| Formula | Symmetry | Case | experimental value | Functional | Remark | Result |
|---|---|---|---|---|---|---|
| MnCoSeTe | - | freestanding sheet | - | PET-OMat-S (machine-learned potential) | - | formation energy -0.21 eV per atom |
| Sr2SnZrO6 | P4/mmm | - | - | SevenNet-l3i5 (machine-learned potential) | - | cell volume per atom 14.4 A^3/atom |
| CoMn | R-3m | - | - | WC | - | mean Fermi velocity ⟨vF⟩ 3.197 10⁵ m/s |
| delta-NbNi3 | - | - | formation enthalpy = -130 kJ/mol (give or take 0.049, by calorimetry) | MACE-MPA-0 (machine-learned potential) | - | formation energy -0.30 eV per atom |
| Ta5Ge3 | I4/mcm | (001) biaxial strain, ε∥ = +3.6%, ε⊥ = 0 | - | PBEsol | - | electronic density of states near the Fermi level (within about 0.4 eV) 0.413 states/eV per atom; strain energy per atom 60.96 meV atom⁻¹; average in-plane normal stress (+ tensile, − compressive) 15.21 GPa |
| Sb2STe2 | Cm | at 6 GPa | - | SevenNet-0+D3(BJ) (machine-learned potential) | - | cell volume per atom 25.3 A^3/atom |
| c-hafnium oxide | - | at 4 GPa | HfO2 (P21/c) at ambient pressure: highest zone-centre phonon = 773 cm⁻¹ (Raman scattering) | PBE | without LO-TO splitting | top zone-centre optical mode 585 cm-1 |
| wurtzite HgSe | P63mc | - | HgSe (F-43m): band gap = 0.0 eV (zero-gap material) | HSE06 | - | calculated E_gap 0.00 eV |